SOGGA run on Ca6S5 [C2/m, monoclinic] finished: heat of formation = -1.9 eV/atom
r²SCAN run on PtIrCa4 [C2/c, monoclinic] finished: heat of formation = -0.6 eV/atom
r²SCAN run on CoTi [Pnma, orthorhombic] finished: heat of formation = -0.2 eV/atom; vs experiment: CoTi (Pm-3m): formation enthalpy = -82.6 kJ/mol (298 K, direct synthesis calorimetry)
TM run on CoIrLaP2 [I-4m2, tetragonal] (remark: doubtful: it includes the strain energy of another functional's geometry) finished: heat of formation = -1.0 eV/atom